[DFT (r2SCAN)] LiBSe₂ (I4̄2d): hole effective mass m_h* harmonically averaged over directions = 0.391 mₑ, 50th-percentile optical transition energy = 6.380 eV
[DFT (LDA)] C₆H₄ClNO (P2₁), under an applied pressure of 1 GPa: hole effective mass m_h* harmonically averaged over directions = 4.798 mₑ
[PET-OMAD-S (machine-learned potential)] Ta₃Al₄ (I4/mmm) (remark: without LO-TO splitting): highest phonon wavenumber at q = 0 (without LO–TO splitting) = 320 cm^-1
[PET-OMat-S (machine-learned potential)] IrAg₂CuAl₄ (P3m1), (0001) plane strained biaxially by +0.5%: atomic volume = 16.1 Å³/atom
[rVV10] C₁₂H₁₂Cl₄CuN₂ (P1̄): largest local magnetic moment (spin contribution) = 0.492 μ_B
[DFT (r2SCAN)] LaCuSb2O7Cl (P4/mmm), at 3 GPa (remark: doubtful: the average over energy may be far from the value at the Fermi level itself, and can even change the other way): density of electronic states g(E) within roughly 0.4 eV on either side of the Fermi level = 0.094 states/eV per atom
[HSE12s] cubic TiS₂ (Fd3̄m), +3.38% [001]/[110] shear strain: computed min. direct gap = 0.185 eV
[PET-OMat-S (machine-learned potential)] Mg₄RuAu₃ (P4/mmm): lowest optical-branch frequency at the BZ center (negative for an imaginary mode) = 49.11 cm^-1
[optB86b-vdW] Mn₅Ir (Cmmm): density of electronic states g(E) within roughly 0.4 eV on either side of the Fermi level = 1.187 states/eV per atom, largest local magnetic moment (spin contribution) = 3.102 μ_B
[r²SCANh] Ba₂CuAg₃O₄ (C2/m), (001) plane strained biaxially by +2.4%: computed min. direct gap = 2.627 eV
[optB88-vdW] BaCu₂O₂ (I4₁/amd), lattice fixed to that of SrCu₂O₂: hole effective mass m_h* harmonically averaged over directions = 0.690 mₑ
[DSH] alpha-PbO2-type SnO₂, -4.5% (100) biaxial strain, out-of-plane dimension fixed: computed band gap E_g = 5.14 eV; vs experiment: SnO2 (Pbcn): band gap 3.74 eV (film, optical transmission)
[hybrid DFT (HSE06)] Sn₄Si₃Ge (P3m1), +1.5% (0001) biaxial strain, out-of-plane dimension fixed: average nearest-neighbor distance = 2.511 Å, minimum first-shell distance around Sn = 2.635 Å, distance from Sn to its farthest first-shell neighbor = 2.858 Å
[GLLB-SC] HfSeCl₂ (R3m): hole effective mass m_h* harmonically averaged over directions = 0.761 mₑ
[LDA (VWN)] RhAl₂Cu₂ (P4/m), (001) plane strained biaxially by -1.5%: density of electronic states g(E) within roughly 0.2 eV on either side of the Fermi level = 0.417 states/eV per atom
[r²SCAN+D3(BJ)] TiP₂O₆F₂ (P3̄) (remark: doubtful): electron band mass = 2.44 mₑ